Calculated properties

orthorhombic Al1 Ga1 N2 (Pmc2_1, orthorhombic), -3% uniaxial deformation along [010], cell otherwise fixed / PBEsol / theoretical band gap 3.09 eV
monoclinic S1 Se3 Sn4 (Pm, monoclinic) / GW (G0W0@PBE) / theoretical band gap 0.90 eV [lab value: S1 Se3 Sn4 (alloy, Pnma): band gap 0.99 eV (77 K)]
tetragonal PbTiO3 / r²SCANh / theoretical band gap 2.77 eV
orthorhombic Br3 Cs1 Cu2 (Cmcm, orthorhombic), +1% axial strain in the [010] direction / r2SCAN / theoretical band gap 1.90 eV [lab value: unstrained Br3 Cs1 Cu2 (Cmcm): optical gap 3.89 eV (powder, photoluminescence excitation peak at room temperature)]